Ac2Te3S2 (Cmmm) | r2SCAN meta-GGA | Drude plasma frequency for E ∥ a: 7.19 eV | unscreened plasma frequency along b: 0.13 eV | c-axis plasma frequency: 7.11 eV
(NO)(CO₂)(BF₄) (P2₁/m) | r²SCAN+rVV10 | net magnetic moment μ: 0.00 Bohr magnetons per atom
SmPd5Ag4 (P4/mmm) | r2SCAN meta-GGA | cell volume per atom: 17.0 Å^3/atom
La2NpO4S (R-3m) | r²SCAN+U | mass density: 7.31 g/cc | signed distance to the hull of all other phases (positive above): 27 meV per atom
TiNbRu₂ (Fm3̄m), (331) surface | r2SCAN meta-GGA | γ_surf: 2.41 J m-2
HfZrCl₈ (C2) | r²SCAN+rVV10 | B0: 24 GPa
MgV₂O₅ (Cmcm) | r²SCAN+U | cell volume per atom: 12.6 Å^3/atom
aluminogermanate sodalite Na₄Al₃Ge₃O₁₂Br | r2SCAN meta-GGA | computed band-gap energy: 4.65 eV
Fe₂Si₃ (P4̄c2) | r2SCAN meta-GGA | maximum local magnetic moment: 0.56 μB | magnetic polarization J: 0.00 T
CrN (P6̄m2) | r2SCAN meta-GGA | cell volume per atom: 8.5 Å^3/atom; vs experimental value: CrN (Fm-3m): volume 8.92 Å³/atom (diffraction)
HfTeO4 (Pca21) | r²SCAN+D4 (remark: without LO-TO splitting) | ω_max(Γ): 780 cm-1
Li2CuVSe2S2 (Cmm2) | r2SCAN meta-GGA | cell volume per atom: 24.8 Å^3/atom
CaLaCrO₄F₃ (Cc) | r2SCAN meta-GGA | cell volume per atom: 13.9 Å^3/atom
Cs₂PbGe (R3) | r2SCAN meta-GGA | lattice contribution to the thermal conductivity at 300 K, maximized over direction (Boltzmann equation, r2SCAN functional): 0.17 W m-1 K-1
RbLiScIn₃Te₆ (R3m) | r2SCAN meta-GGA | formation enthalpy: -0.85 eV/atom
AlB2-type CaB₂, (213̄0) surface | r2SCAN meta-GGA | γ_surf: 0.99 J m-2